Simulation summary

Q: What does PBEsol give for Nb6O (space group Fddd)?
A: The ρ_calc is 8.50 g/cm3, the energy relative to competing phases is 30 meV/atom and the N(EF) is 0.62 per eV per atom.

Task: estimate the r2SCAN+rVV10 result for a (001)-oriented BaMg4Mn2Pd4Rh3Sr surface (space group Cm).
Answer: γ_surf 0.3 J/m²

Q: What does r²SCAN give for As2CsGe4Ru8Si2Y3 (space group P4mm)?
A: The volume per atom is 19 Å³/atom.

Task: estimate the r²SCAN result for BOsTa (space group Pnma).
Answer: calculated band-gap energy 0.0 eV

Task: estimate the r²SCAN result for Ir2Ru3Si4Zn (space group C2/m).
Answer: ρ_calc 11.32 g/cm3, energy relative to competing phases 78 meV/atom, E_coh per atom 5.85 eV per atom and N(EF) 0.16 per eV per atom

Q: What does r²SCAN give for BaGe3Ir (space group Cmcm)?
A: The formation energy is -0.6 eV per atom.

Q: What does r²SCAN give for Al2Ge2Hf (space group P-3m1)?
A: The volume per atom is 19 Å³/atom.

Task: estimate the HSE06 result for double perovskite NdO6SbSr2 (remark: 4f levels left out).
Answer: calculated band-gap energy 5.5 eV

Task: estimate the r²SCAN result for CaLa4Te4 (space group I4/m).
Answer: shear modulus G 21 GPa and E-modulus 54 GPa

Q: What does r²SCAN give for LuZn8Co15S32 (space group R-3m)?
A: The net spin moment is 0.0 Bohr magnetons per atom.

Q: What does r2SCAN+rVV10 give for MoGa6Al7Sb6As7P (space group R3) (remark: the magnetic order is undecided)?
A: The largest site-resolved magnetic moment is 1.77 μ_B, the saturation magnetization is 0.05 T, the spin polarization ratio at the Fermi energy (absolute value) is 100 % and the FM stabilisation energy against the most favourable competing order is 3.2 meV per magnetic atom.

Q: What does derived from a search for surface states (r2SCAN+rVV10) give for In2RaTe4 (space group Cccm)?
A: The semilocal Eg(surface)/Eg(bulk) is 100 %.

Task: estimate the r2SCAN+rVV10 result for PdSe3Sr4 (space group Pm-3m).
Answer: shear modulus G 28 GPa and E-modulus 69 GPa

Q: What does r2SCAN+rVV10 give for AcAs2Cu (space group I4/mmm)?
A: The formation energy is -0.9 eV per atom.

Task: estimate the HSE06 result for CdPSbSn (space group Cc).
Answer: calculated smallest valence-to-conduction band separation at the same k-point 0.58 eV and calculated Eg^SOC 0.50 eV

Task: estimate the r2SCAN+U result for AlO8Ti3 (space group P-4m2).
Answer: shear modulus G 61 GPa and E-modulus 166 GPa

Task: estimate the HSE06+D3 result for Bi2OSe2 (space group P4/nmm).
Answer: volume per atom 23 Å³/atom

Task: estimate the the study of adsorption in HSE06 (starting from r2SCAN's structures) result for a (0001)-oriented CCd2V2 surface (space group P-3m1).
Answer: HSE06-calculated oxygen adsorption energy ΔE_O 1.64 eV

Experiment gives KMgF3 (Pm-3m) a volume of 12.67 Å³/atom (diffraction).
Q: What does r2SCAN+rVV10 give for perovskite KMgF3 (space group Pm-3m)?
A: The volume per atom is 12 Å³/atom.

Q: What does r2SCAN+U give for Cu2Mn4Ta4O15 (space group R-3c)?
A: The formation energy is -2.4 eV per atom.

Task: estimate the HSEsol result for Al2GeMgN4 (space group Cmmm).
Answer: volume per atom 9 Å³/atom

Q: What does r²SCAN give for IMnPd4 (space group I4/mmm)?
A: The volume per atom is 19 Å³/atom.

Q: What does r2SCAN+rVV10 give for Cd8GdHg22LiS32 (space group P-42m)?
A: The formation energy is -0.4 eV per atom.

Task: estimate the r2SCAN+rVV10 result for Rb4SeS3 (space group P31m) (remark: with most of the surface rearranged).
Answer: mean specific surface energy of the Wulff polyhedron 0.31 J/m² and particle flatness (Wulff model) 1